{"compound": "AgCa2", "space_group": "P-62m", "method": "r2SCAN-L", "remark": "doubtful", "average DOS within approximately ±0.2 eV of the Fermi level [states/eV per atom]": 0.672}
{"compound": "LaMgGa", "space_group": "P63/mmc", "method": "HISS", "average DOS within approximately ±0.2 eV of the Fermi level [states/eV per atom]": 0.321}
{"compound": "Co2NiZnZr4", "space_group": "R-3m", "method": "HSE03", "average DOS within approximately ±0.2 eV of the Fermi level [states/eV per atom]": 0.815}
{"compound": "AlBa3GeSn2", "space_group": "Imm2", "method": "HSE06", "average DOS within approximately ±0.2 eV of the Fermi level [states/eV per atom]": 0.441, "shear modulus (VRH average) [GPa]": 22.06, "Young's modulus (Voigt–Reuss–Hill average) [GPa]": 54.06, "ν_VRH": 0.225, "longitudinal wave velocity of the polycrystalline aggregate [km/s]": 3.499, "isotropic aggregate VS [km/s]": 2.084}
{"compound": "CoAu3Al4", "space_group": "P-3m1", "method": "r²SCAN", "average DOS within approximately ±0.2 eV of the Fermi level [states/eV per atom]": 0.472}
{"compound": "As3AuCa2Cu4", "space_group": "P-4m2", "system": "+2.4% biaxial strain parallel to (001), zero out-of-plane strain", "method": "v2-sregTM", "average DOS within approximately ±0.2 eV of the Fermi level [states/eV per atom]": 0.328}
{"compound": "Ge7Y3", "space_group": "Cmmm", "system": "(001) in-plane biaxial strain of +3.6%", "method": "TM", "average DOS within approximately ±0.2 eV of the Fermi level [states/eV per atom]": 0.377}
{"compound": "Pd3Rh", "space_group": "Cmmm", "method": "r²SCAN", "average DOS within approximately ±0.2 eV of the Fermi level [states/eV per atom]": 1.759, "⟨vF⟩ [10⁵ m/s]": 2.749, "shear modulus (VRH average) [GPa]": 69.64, "Young's modulus (Voigt–Reuss–Hill average) [GPa]": 188.0, "ν_VRH": 0.350, "longitudinal wave velocity of the polycrystalline aggregate [km/s]": 5.008}
{"compound": "CrTa3Zr2", "space_group": "R-3m", "system": "+2.4% [1-100] uniaxial strain", "method": "PBEsol", "average DOS within approximately ±0.2 eV of the Fermi level [states/eV per atom]": 1.487, "E_strain [meV atom⁻¹]": 4.508, "uniaxial stress σ (positive in tension) [GPa]": 3.485}
{"compound": "CuAl6", "space_group": "C2/m", "system": "at 5 GPa", "method": "HSE06", "average DOS within approximately ±0.2 eV of the Fermi level [states/eV per atom]": 0.261}
{"compound": "Mo3Os2V4", "space_group": "P-3m1", "system": "external pressure of 8 GPa", "method": "r²SCAN", "average DOS within approximately ±0.2 eV of the Fermi level [states/eV per atom]": 0.556}
{"compound": "CoCu3Ni", "space_group": "Imm2", "method": "SOGGA", "average DOS within approximately ±0.2 eV of the Fermi level [states/eV per atom]": 1.020, "spin polarization around the Fermi energy [%]": -61.55, "highest spin magnetic moment among all atomic sites [Bohr magnetons]": 1.622}
{"compound": "As2Bi2Hf3Ti", "space_group": "P3m1", "method": "WC", "average DOS within approximately ±0.2 eV of the Fermi level [states/eV per atom]": 0.292}
{"compound": "F2OSb2Sr2Ti2", "space_group": "I4/mmm", "system": "(001) in-plane biaxial strain of +2%", "method": "LDA+SOC", "average DOS within approximately ±0.2 eV of the Fermi level [states/eV per atom]": 0.457}
{"compound": "FeGaIrPt", "space_group": "F-43m", "method": "HSE06", "average DOS within approximately ±0.2 eV of the Fermi level [states/eV per atom]": 0.497, "spin polarization around the Fermi energy [%]": -42.19, "highest spin magnetic moment among all atomic sites [Bohr magnetons]": 3.610}
{"compound": "Nb4Ti", "space_group": "C2/m", "system": "uniaxial ε_[100] = +1.6%, ε⊥ = 0", "method": "vdW-DF-cx", "average DOS within approximately ±0.2 eV of the Fermi level [states/eV per atom]": 1.461}
{"compound": "CuGa2ZnZr4", "space_group": "R-3m", "method": "PBEsol", "average DOS within approximately ±0.2 eV of the Fermi level [states/eV per atom]": 0.753}
{"compound": "FePd3Au", "space_group": "Cmcm", "method": "r²SCAN", "average DOS within approximately ±0.2 eV of the Fermi level [states/eV per atom]": 0.484, "spin polarization around the Fermi energy [%]": -46.50, "highest spin magnetic moment among all atomic sites [Bohr magnetons]": 3.571}
{"compound": "VAu3", "space_group": "Pm-3m", "method": "r²SCAN", "average DOS within approximately ±0.2 eV of the Fermi level [states/eV per atom]": 0.737, "⟨vF⟩ [10⁵ m/s]": 3.340, "spin polarization around the Fermi energy [%]": 46.25}
{"compound": "C4MoW2Zr", "space_group": "P2/m", "method": "HSE06", "average DOS within approximately ±0.2 eV of the Fermi level [states/eV per atom]": 0.356}
{"compound": "1T-Se2Ti", "method": "rev-vdW-DF2", "average DOS within approximately ±0.2 eV of the Fermi level [states/eV per atom]": 0.335, "⟨vF⟩ [10⁵ m/s]": 3.756, "shear modulus (VRH average) [GPa]": 27.09, "Young's modulus (Voigt–Reuss–Hill average) [GPa]": 66.10, "c11 [GPa]": 112.7, "c12 [GPa]": 25.01, "experiment": "C11 = 120 GPa, C12 = 42 GPa"}
{"compound": "SeTi2", "space_group": "P63/mmc", "method": "mBEEF", "average DOS within approximately ±0.2 eV of the Fermi level [states/eV per atom]": 0.695}
{"compound": "BiCo2MgO6", "space_group": "R3", "system": "-3% biaxial strain parallel to (0001), zero out-of-plane strain", "method": "PBEsol", "average DOS within approximately ±0.2 eV of the Fermi level [states/eV per atom]": 0.368, "E_strain [meV atom⁻¹]": 30.79, "average in-plane stress (tensile positive) [GPa]": -17.21}
{"compound": "MoOs3", "space_group": "Pmmn", "system": "constrained to the CrOs3 lattice", "method": "PBEsol", "average DOS within approximately ±0.2 eV of the Fermi level [states/eV per atom]": 0.705}
{"compound": "Au4HfSc5", "space_group": "P4/mmm", "method": "HSE06", "average DOS within approximately ±0.2 eV of the Fermi level [states/eV per atom]": 0.548}
{"compound": "CoCuS2Y4", "space_group": "Amm2", "system": "(001) in-plane biaxial strain of -1.5%", "method": "LDA", "average DOS within approximately ±0.2 eV of the Fermi level [states/eV per atom]": 0.650}
{"compound": "Zr6CSb", "space_group": "R-3", "method": "HSE06", "average DOS within approximately ±0.2 eV of the Fermi level [states/eV per atom]": 0.326}
{"compound": "AgAuPt6", "space_group": "P4/mmm", "system": "(001) in-plane biaxial strain of -1.5%", "method": "r2SCAN-L", "average DOS within approximately ±0.2 eV of the Fermi level [states/eV per atom]": 0.971, "average in-plane stress (tensile positive) [GPa]": -2.893}
{"compound": "InGeP", "space_group": "P3m1", "method": "r2SCAN+D3(BJ)", "average DOS within approximately ±0.2 eV of the Fermi level [states/eV per atom]": 0.290, "⟨vF⟩ [10⁵ m/s]": 10.04}
{"compound": "Ni2Y2Zn", "space_group": "Immm", "system": "shear strain of +1.5% between the [100] and [010] directions", "method": "r²SCAN", "average DOS within approximately ±0.2 eV of the Fermi level [states/eV per atom]": 0.629, "E_strain [meV atom⁻¹]": 0.669, "tangential stress [GPa]": 0.785}
{"compound": "AgCuNi", "space_group": "Imma", "system": "external pressure of 4.5 GPa", "method": "v2-sregTM", "average DOS within approximately ±0.2 eV of the Fermi level [states/eV per atom]": 0.695}
{"compound": "Al3Ca2MgNi4", "space_group": "P-4m2", "method": "TASK", "average DOS within approximately ±0.2 eV of the Fermi level [states/eV per atom]": 0.464}